crystal, space group, system, lab value, functional, result
B2 iron rhodium, Pm-3m, -, "ordered moment = 3 μB (CsCl structure, for Fe, neutron scattering)", SCAN, N(E) within ~0.2 eV of EF 0.791 states/eV per atom; average vF 3.308 10⁵ m/s; spin polarisation near the Fermi level -80.63 %; largest local magnetic moment (spin contribution) 3.382 μ_B
ordered CoSi0.5Ge0.5, Pmc2_1, -1.6% [100] uniaxial strain, -, DFT-PBEsol, N(E) within ~0.2 eV of EF 0.693 states/eV per atom
C1 N2 Nb2 Ta1, P-6m2, -, -, DFT-PBEsol, N(E) within ~0.2 eV of EF 0.407 states/eV per atom; G_VRH 202.7 GPa; isotropic Young's modulus in the Voigt–Reuss–Hill (VRH) scheme 503.8 GPa; elastic stiffness coefficient c11 581.0 GPa; elastic stiffness coefficient c12 214.9 GPa; elastic stiffness coefficient c13 135.1 GPa
Cl1 H2 Sc1, P6/mmm, -, -, DFT-PBE, N(E) within ~0.2 eV of EF 0.081 states/eV per atom; G_VRH 33.57 GPa; isotropic Young's modulus in the Voigt–Reuss–Hill (VRH) scheme 86.11 GPa; elastic stiffness coefficient c11 131.4 GPa; elastic stiffness coefficient c12 40.75 GPa; elastic stiffness coefficient c13 0.59 GPa